Simulation summary

compound; space group; system; method; cell volume per atom [Å³ per atom]; measured
Ba₂MgMoO₆ (barium magnesium molybdenum oxide); P4/mmm; ordered P4/mmm structure with 33% unlike-atom pairs; PET-OMat-S+D3(BJ) (machine-learned potential); 13.7; -
Fe-In-Sn compound Fe₃InSn₂; P6/mmm; at a pressure of 12 GPa; GGA-PBEsol; 15.9; -
tetragonal mercuric oxide; -; -; SevenNet-l3i5 (machine-learned potential); 15.0; HgO (Imm2): volume = 16.13 Å³/atom (diffraction)
Fe-Pd-Pt-Ni compound FePd₂PtNi₄; Pmmm; -; HISS; 13.5; -
HfZr₂Pt₄Ge₄ (hafnium zirconium platinum germanide); Immm; at a pressure of 8 GPa; r²SCAN+rVV10; 16.3; -
Ru₃ZnGe₂ (ruthenium zinc germanide); P4/mmm; at a pressure of 9 GPa; r2SCAN meta-GGA; 13.1; -
Ta₄InSnC₂ (tantalum indium tin carbide); P6̄m2; -; r²SCAN+SOC; 15.6; -
Sc₅Pt₄Si (scandium platinum silicide); P4/mmm; -; MS-B86bl; 17.9; -
YMo₄Cu₃O₁₂ (yttrium molybdenum copper oxide); Im3̄; -; GGA-PBEsol; 10.5; -
LaAgO₃ (lanthanum silver oxide); Pm3̄m; -; WC; 13.2; -
NbIr; P4/mmm; +2% uniaxial strain along [001]; SCAN; 15.6; unstrained NbIr (P4/mmm): volume = 15.68 Å³/atom (diffraction)
GeSi4C2; R3m; +1% biaxial strain in the (0001) plane; PET-OMAD-S (machine-learned potential); 14.5; -
WSSe; R3m; -; SCAN+rVV10; 19.3; -
LiRb₂AsF₆; Fm3̄m; -; r2SCAN meta-GGA; 14.6; -
RbY2TlSe4; P-6m2; -; MACE-MPA-0 (machine-learned potential); 30.8; -
monoclinic gallium oxide; -; -; GGA-PBEsol; 10.6; volume = 10.44 Å³/atom (273 K, diffraction)
AlBiO3; C2/m; +1% biaxial strain in the (001) plane; r2SCAN meta-GGA; 12.3; -
C6H7FO3; P1; at 4 GPa; r²SCAN+D3(BJ); 7.0; C6H7FO3 (P1) at ambient pressure: volume = 8.39 Å³/atom (150 K, diffraction)
LiNbO3-type zinc metatitanate; -; -; HSE06 hybrid DFT; 10.3; -
WNiP (tungsten nickel phosphide); P6̄2m; under uniaxial strain of -2.4% in the [0001] direction; r2SCAN meta-GGA; 12.1; -
LiZrIrSi (lithium zirconium iridium silicide); F4̄3m; -; TPSS; 14.8; -
ordered In₀.₇₅Ga₀.₂₅As₀.₅Sb₀.₅; Amm2; +2% (010) biaxial strain; GGA-PBEsol; 30.7; -
WPt3; R-3m; -; MACE-MPA-0 (machine-learned potential); 15.7; -
Ca₂Ti₂SnO₈ (calcium titanium tin oxide); C2/m; under uniaxial strain of -3% in the [001] direction; GGA-PBEsol; 12.7; -